Simulation summary

According to DFT (r2SCAN), TiBeP2 (P3m1) has a density of 3.20 g/cm3, an energy relative to the most stable decomposition products of 155 meV atom⁻¹, a cohesive energy of 4.49 eV/atom and a total DOS at the Fermi energy of 0.18 per eV per atom.
According to DFT (r2SCAN), CeThN₂Te (P3m1) has a density of 8.25 g/cm3, an energy relative to the most stable decomposition products of 87 meV atom⁻¹ and a cohesive energy of 6.20 eV/atom.
When MgS (Fm-3m) is measured, the formation enthalpy is -346 kJ/mol (298.15 K). At the DFT (r2SCAN) level, wurtzite MgS (P63mc) shows a ΔHf of -1.65 eV/atom.
According to DFT (r2SCAN), ThNCl (P4/nmm) has a mean atomic volume of 19.5 Å³/atom.
At the a calculation of effective masses (r²SCAN on HSE06's structure, without spin-orbit coupling) level, CdSiTeO₆ (P312) shows an average hole effective mass of 3.26 mₑ, a conduction-band density of states effective mass of 0.34 mₑ, an electron effective mass in the lightest direction of 0.32 mₑ, a maximum directional electron effective mass of 0.41 mₑ, a vertical energy gap from the conduction band edge to the next band up of 3.60 eV and a hole density-of-states effective mass of 6.16 mₑ.
At the DFT (r2SCAN) level, BaTeO₃ (Pna2₁) shows a largest principal effective mass of holes of 2.71 mₑ, a vertical energy spacing from the valence band edge to the next band below of 0.50 eV, a minimum energy separation to the next conduction band for states near the CBM of 0.02 eV, a minimum VB1–VB2 splitting over states near the VBM of 0.35 eV, an abs(Ec↑ − Ec↓) of 0.00 eV and an energy separation between the VBM and the opposite-spin valence band edge of 0.00 eV.
In experiments on GaS (P63/mmc), the smallest direct gap is 2.8 eV (298 K, approximate one-photon absorption edge). At the hybrid DFT (HSE06) level, β-GaS shows a theoretical min. direct gap of 2.86 eV.
According to DFT (r2SCAN), LiYRh₄ (F4̄3m) (remark: the magnetic order is undecided) has a total magnetic moment per atom of 0.08 μB/atom.
According to DFT (r2SCAN), MgAl₂Te₄ (R3̄m) has a me* of 0.23 mₑ.
According to r²SCAN+rVV10, 3R-ZrCl₂ has a me* of 0.86 mₑ.
According to DFT (r2SCAN), Li₅AuN₂ (P3̄m1) has an energy relative to the most stable decomposition products of 38 meV atom⁻¹.
According to hybrid DFT (HSE06), NaLaTi₂O₆ (R32) has a theoretical min. direct gap of 3.72 eV.
At the DFT (r2SCAN) level, Co₂TeO₆ (P3̄1m) shows a ΔHf of -1.14 eV/atom.
In the lab, RbN3 (I4/mcm) shows a highest zone-centre phonon of 2008 cm⁻¹ (infrared). At the r²SCAN+rVV10 level, RbN₃ (P4/mmm) (window: 60 400) shows a dominant Raman peak position (60–400 cm⁻¹ window) of 99 cm-1, a scattering efficiency S of the strongest band at Raman shifts from 60 to 400 cm⁻¹ of 1524.1 10⁻⁹ per cm and steradian, a total Raman dS/dΩ (non-LO modes, 60–400 cm⁻¹) of 1524.1 10⁻⁹ per cm and steradian, a peak area of the strongest Raman mode in the 60–400 cm⁻¹ region normalized to the area of the entire spectrum of 94 % and an ω_max(Γ) without LO-TO splitting of 2139 cm-1.
According to DFT (r2SCAN), GaOBr (Pmmn) has a mean atomic volume of 18.2 Å³/atom.
According to PBEsol, from the optical spectrum, ScGa₂Al₃ (P4/mmm) (wavelength: 633, thickness: 10) has a ħω_p (Drude) of 5.80 eV.